Simulation summary

- Al2SbAs (space group P-4m2), 4 + 4 superlattice: DFT-PBEsol heat of formation -0.3 eV atom⁻¹
- AgCdKSSe (space group P-1, #2): hybrid DFT (HSE06) computed bandgap 2.7 eV
- Mg2BeZn3Te6 (space group P3m1): DFT (LDA) electron effective mass m* 0.11 m_0
- intermetallic YLaAgCu (space group F-43m, #216): PET-OMat-S (machine-learned potential) average volume per atom 25 Å3/atom
- barium gadolinium tantalate (space group Fm-3m, #225), lattice fixed to that of Ba2ScTaO6: hybrid DFT (HSE06) computed bandgap 4.7 eV
- GaAlNAs (space group P3m1), at 9 GPa: DFT (r2SCAN) (remark: doubtful) ρλ figure of merit for c-axis transport 96.16 10⁻¹⁶ Ω m²
- intermetallic MnFeAl2 (space group P4/mmm, #123): DFT-PBEsol heat of formation -0.3 eV atom⁻¹
- intermetallic TaNbW4Mo2 (space group P-4m2, #115): DFT (LDA) (remark: doubtful: it includes the strain energy of another functional's geometry) heat of formation -0.1 eV atom⁻¹
- Cu2LaO2Te2Y (space group P4mm, #99): MACE-MPA-0 (machine-learned potential) compression modulus 73 GPa
- In4La4SSe (space group C2/m, #12): SevenNet-l3i5 (machine-learned potential) (remark: without LO-TO splitting) highest-frequency Γ mode without LO–TO splitting 182 1/cm
- As2In7Sb5 (space group R3m, #160): MACE-MPA-0+D3(BJ) (machine-learned potential) (remark: without LO-TO splitting) highest-frequency Γ mode without LO–TO splitting 204 1/cm
- strontium copper silicide (SrCu2Si2) (space group I4/mmm, #139): DFT-PBEsol average volume per atom 17 Å3/atom; vs measured: volume 17.64 Å³/atom (diffraction)
- cadmium cyanamide (space group I-42d, #122), ε_biax = -0.75% in the (100) plane: hybrid DFT (HSE06) (remark: without LO-TO splitting) highest-frequency Γ mode without LO–TO splitting 2103 1/cm
- InAl2N3 (space group Imm2), -0.5% biaxial strain in the (010) plane: DFT (r2SCAN) d_max from In to its first coordination shell 2.168 Å, strain component in the direction normal to (010) 0.282 %
- intermetallic ScPt8 (space group I4/mmm, #139): rev-vdW-DF2 (remark: doubtful: it includes the strain energy of another functional's geometry) heat of formation -0.5 eV atom⁻¹
- sodium lithium zinc selenide (NaLiZnSe2) (space group P3m1, #156): DFT-PBEsol lowest q = 0 optical phonon frequency ν_opt (minus sign if imaginary) 72.82 1/cm
- intermetallic Mg2CdSc6In3 (space group C2/m, #12), ε_biax = +2.4% in the (100) plane: DFT (r2SCAN) average volume per atom 23 Å3/atom
- intermetallic Ba4AgZn (space group P4/mmm, #123): HSE03+SOC average volume per atom 45 Å3/atom
- lanthanum lutetium copper oxide (La3LuCu4O4) (space group I4mm, #107): optPBE-vdW density of states within about 0.4 eV of the Fermi energy 0.209 states/eV per atom
- lithium zinc arsenide (space group F-43m, #216), lattice fixed to that of LiZnP: DFT (LDA) Poisson's ratio (Voigt–Reuss–Hill average) 0.268, speed of sound (longitudinal, polycrystalline) 5.679 km s⁻¹, transverse acoustic velocity vT in polycrystalline form 3.197 km s⁻¹, Debye temperature from elastic wave velocities 432.2 K
- intermetallic Nb7Cr (space group Cmmm, #65): optB88-vdW density of states within about 0.2 eV of the Fermi energy 1.372 states/eV per atom
- Ge2S2SeSn (space group P3m1, #156): DFT-PBEsol (remark: without LO-TO splitting) highest-frequency Γ mode without LO–TO splitting 249 1/cm
- CsGeI6Sb (space group P312, #149): TPSSh computed bandgap 3.0 eV
- Ga2SeTe2 (space group Imm2, #44): WC (remark: doubtful: it includes the strain energy of another functional's geometry) heat of formation -0.3 eV atom⁻¹